Task: estimate the HSE06 result for MgS (P6_3mc, No. 186).
Answer: calculated widest DOS gap near the Fermi level EF 4.528 eV and calculated E_LUMO − E_HOMO 4.528 eV

In experiments on undoped Si3N4 (amorphous), the band gap is 5.0 eV (approximate value).
Q: What does HSE06@PBE give for a substitutional carbon impurity at the nitrogen site (site 1 of 2) in β-Si3N4 (sublattice concentration 1/24)?
A: The calculated widest DOS gap near the Fermi level EF is 2.824 eV, the calculated E_LUMO − E_HOMO is 2.290 eV, the total magnetization of the cell is 1 Bohr magnetons and the largest atomic spin magnetic moment is 0.225 Bohr magnetons.

In the lab, undoped AgGa0.5In0.5Se2 (alloy, I-42d) shows a band gap of 1.4 eV (optical transmission edge).
Task: estimate the r2SCAN result for a neutral Ga vacancy in Ag2InGaSe4 (I-4) (32-atom cell).
Answer: calculated widest DOS gap near the Fermi level EF 0.721 eV and calculated E_LUMO − E_HOMO 0.000 eV

Task: estimate the PBE result for a substitutional nitrogen impurity at the oxygen site in BaSrTiZrO6 (F-43m, No. 216) (16.7% N substitution).
Answer: calculated widest DOS gap near the Fermi level EF 1.213 eV and calculated E_LUMO − E_HOMO 0.000 eV